First-principles data

Within r²SCAN, a (10-11) slab of Fe<sub>6</sub>ScGe<sub>6</sub> [P6/mmm, hexagonal] (7.5 Å slab) (remark: not the ground state) is found to have an electron work function of 4.54 eV.
Within SOGGA11, IrAl3 [Cmcm] is found to have a DOS within ~0.4 eV of E<sub>F</sub> of 0.213 states/eV per atom.
Within LDA, the (10-11) surface of AlB2-type YB2 [P6/mmm] (15.9 Å film) is found to have a DOS within ~0.2 eV of E<sub>F</sub> of 0.327 states/eV per atom.
A Mg<sub>Ti</sub> center (site 2 of 3) in Al<sub>9</sub>Mo<sub>3</sub>Ti<sub>4</sub> [P4/mmm, tetragonal] (1 out of 8) was studied in r2SCAN-L (remark: doubtful: it includes the strain energy of another functional's geometry), where its substitutional energy equals 0.90 eV.
A Ba<sub>Sr</sub> center (site 2 of 2) in Cu<sub>2</sub>Sr<sub>5</sub>O<sub>8</sub> [I4/mmm, tetragonal] (1 out of 15) was studied in SevenNet-l3i5 (machine-learned potential), where its substitutional energy equals 0.75 eV.
Within r2SCAN+SOC, a (0 0 1) slab of AuCs<sub>5</sub>Br<sub>4</sub> [I4/mmm, tetragonal] (18.0 Å slab) (remark: doubtful: it includes the strain energy of another functional's geometry) is found to have a surface energy per unit area of 0.10 J/m^2.
Within r²SCAN, gamma-copper(I) iodide is found to have a length of lattice vector a of 6.023 Å, a theoretical density of 5.790 g/cm3, a mean nearest-neighbour (NN) spacing of 2.608 Å and a smallest interatomic separation of 2.608 Å. In the lab, it shows a = 6.043 Å (sphalerite, 298 K) and a density of 5.63 g/cm³ (marshite).
An Os<sub>Fe</sub> center (13-fold site) in Fe<sub>2</sub>Si (diiron silicide) [P-62m, hexagonal] (1 out of 18) was studied in r2SCAN+rVV10, where its DOS within ~0.4 eV of E<sub>F</sub> equals 0.462 states/eV per atom, its DOS spin polarization near E<sub>F</sub> equals -58.31 %, its total spin moment m<sub>s</sub> of the cell equals 37.96 μ_B and its maximum spin magnetic moment on a single atom equals 2.629 μ_B.
Within r²SCAN, the (101) surface of Fe5Co4Pd [P4/m] (10.4 Å film) is found to have a surface energy per unit area of 2.52 J/m^2.
A (1 1 0) slab of GaNi<sub>2</sub>Mg [P4/mmm, tetragonal] (6.2 Å slab) was studied in r2SCAN+rVV10 (remark: doubtful), where its DOS within ~0.2 eV of E<sub>F</sub> equals 0.682 states/eV per atom.
RhIr<sub>4</sub> [C2/m, monoclinic] was studied in HSE03, where its DOS within ~0.4 eV of E<sub>F</sub> equals 0.821 states/eV per atom.
CuNi<sub>2</sub>Co<sub>4</sub> [P3m1, trigonal] was studied in r²SCAN, where its DOS within ~0.4 eV of E<sub>F</sub> equals 0.806 states/eV per atom, its DOS spin polarization near E<sub>F</sub> equals -65.78 %, its Hill-averaged shear modulus G<sub>H</sub> equals 93.49 GPa, its aggregate Young's modulus Y (VRH) equals 244.3 GPa, its second-order elastic constant C<sub>11</sub> equals 373.9 GPa and its second-order elastic constant C<sub>12</sub> equals 167.4 GPa.
CrSi<sub>2</sub> (chromium disilicide) [Fddd, orthorhombic] was studied in HSE06, where its calculated largest gap near E<sub>F</sub> equals 0.709 eV and its calculated HOMO-LUMO gap equals 0.709 eV. Experimentally, CrSi2 (P6222) has a band gap of 0.35 eV.
InNi<sub>2</sub>La [P6<sub>3</sub>/mmc, hexagonal] was studied in HSE06 (remark: doubtful: it includes the strain energy of another functional's geometry), where its ΔE<sub>f</sub> equals -0.41 eV/atom.
A neutral V<sub>Ag</sub> center in Ga<sub>8</sub>InAg<sub>6</sub> [R-3, rhombohedral] (relative to the pure elements, supercell of 30 atoms) was studied in r²SCAN, where its defect formation enthalpy ΔH<sub>f</sub> equals 0.36 eV.
Within rMS-RPBEl, Sc<sub>6</sub>As<sub>3</sub>Sb<sub>2</sub>Bi [C2/m, monoclinic] is found to have a DOS within ~0.4 eV of E<sub>F</sub> of 0.200 states/eV per atom.
Within TASK, a neutral V<sub>N</sub> center (next to 2 Li, 2 Nb and 2 Sc) in NbSc<sub>2</sub>LiN<sub>4</sub> [Fmm2, orthorhombic] (32-atom supercell) (remark: doubtful: the moment doesn't fit the electron count, so bands are partly filled on this k-mesh) is found to have a total spin moment m<sub>s</sub> of the cell of 1.18 μ_B and a maximum spin magnetic moment on a single atom of 0.078 μ_B.
Within LDA, HgBe<sub>3</sub>Te<sub>4</sub> [P-43m, cubic] is found to have a hole effective mass (harmonic mean over directions) of 0.249 m_0.
A Cu<sub>Zn</sub> center in Zn<sub>2</sub>AgZr [P4/mmm, tetragonal] (1 out of 16) was studied in r2SCAN+SOC, where its DOS within ~0.4 eV of E<sub>F</sub> equals 0.538 states/eV per atom.
Within MS1, TiCuNaF<sub>6</sub> [P312, trigonal] (remark: doubtful: the cell and its end members may not have kept one structure) is found to have an excess enthalpy over a mechanical mixture of P-31m Na<sub>2</sub>TiF<sub>6</sub> and P-31m Cu<sub>2</sub>TiF<sub>6</sub> of 3.237 meV atom⁻¹.
Within TM, Nb<sub>3</sub>Te<sub>2</sub> [Fmmm, orthorhombic] is found to have a DOS within ~0.4 eV of E<sub>F</sub> of 0.567 states/eV per atom.
CoMnGe [P-62m, hexagonal] was studied in PBEsol, where its lowest optical phonon frequency at Γ (imaginary shown as negative) equals 83.96 cm-1.
YBO<sub>2</sub>Se [Cmc2<sub>1</sub>, orthorhombic] was studied in SevenNet-0 (machine-learned potential), where its Hill-averaged shear modulus G<sub>H</sub> equals 16.39 GPa, its aggregate Young's modulus Y (VRH) equals 44.31 GPa, its polycrystalline Poisson's ratio ν (Hill average) equals 0.352, its longitudinal sound velocity v<sub>l</sub> (polycrystalline) equals 4.528 km s⁻¹, its transverse acoustic velocity v<sub>T</sub> in polycrystalline form equals 2.165 km s⁻¹ and its Debye temperature from elastic constants equals 267.0 K.
Within HSE06, a (1 1 0) slab of Pd<sub>2</sub>Ba<sub>3</sub>Ge<sub>4</sub> [C2/m, monoclinic] (7.9 Å slab) is found to have an electron work function of 3.03 eV.